Calculated properties

Crystal, Symmetry, Functional, Result, experiment
monoclinic AsO5V, No. 9, "r2SCAN, of the electrons alone, at long wavelengths", refractive index (RI) 1.923; birefringence δ 0.328, -
monoclinic Ag3O4V, No. 9, HSEsol, atomic volume 15 Å3/atom, "Ag3O4V (C2/c): volume = 14.55 Å³/atom (153 K, diffraction)"
orthorhombic GaO8RhSb2, No. 44, r2SCANh, magnetic moment per atom 0.0 μ_B/atom, -
Sr2GaRuO6, Pm-3m, hybrid DFT (HSE06), E_form -2.1 eV/atom, -